DFT results

Crystal	Space group	System	experiment	Theory	V/N [Å3/atom]
Al5Ti4Cu	#123	-	-	r²SCAN	15.4
AlMo4GeC2	#187	+1.2% biaxial strain in the (10-10) plane	-	PET-OMat-S (machine-learned potential)	13.6
In2Sr4C	#141	-	-	SevenNet-l3i5 (machine-learned potential)	32.2
Ni3Cu3Fe	#107	-	-	EAM (force field)	11.4
Ag4PbBi	F-43m	-	-	SevenNet-l3i5 (machine-learned potential)	22.3
CrGeAl2	#139	-	-	CHGNet 0.3.0 (machine-learned potential)	14.4
TaS2	#136	-	TaS2 (Fmm2): volume = 35.06 Å³/atom (diffraction)	r²SCAN	20.1
InCd2LiSe4	#121	+1.5% biaxial strain in the (001) plane	-	HSE	28.0
Bi2SnMg	#59	-	-	r²SCAN	29.1
ZrTiCN	#123	-	-	r²SCAN	11.3
Ta3ZrC2	#12	-	-	rev-vdW-DF2	14.4
C18H16S2	#14	-	volume = 10.58 Å³/atom (300 K, diffraction)	rVV10	9.7
Zn4IrMn	#12	+0.5% uniaxial strain along [100]	-	GGA-PBEsol	13.4
TaGe	#225	-	-	GGA-PBEsol	17.6
GaB4As3PSb	P1	+1% biaxial strain in the (100) plane	-	r²SCAN	15.9
Ni3Cr	#59	-	-	PET-OMat-S (machine-learned potential)	10.9
CuCd2GaS4	I-42m	-	-	GGA-PBEsol	21.4
Ga3PAsSb	#156	P3m1 order with 17% unlike pairs	-	r²SCAN	23.9
6H-SiC	-	started as P63mc	volume = 10.36 Å³/atom (6-layer polytype, diffraction)	MACE-MPA-0 (machine-learned potential)	10.6
Hg2Mg2SSe3	#160	-	-	r2SCAN+rVV10	26.6
Sn2Si5C4Ge3	#160	at 1 GPa	-	GGA-PBEsol	16.0
Mg4Ge3Se5Te2	#160	-1% biaxial strain in the (0001) plane	-	MACE-MPA-0 (machine-learned potential)	23.1
GaInCu4Zr10	#65	at 5 GPa	-	r²SCAN	18.5
SnPt2S3Se3	P3m1	-	-	rVV10	21.9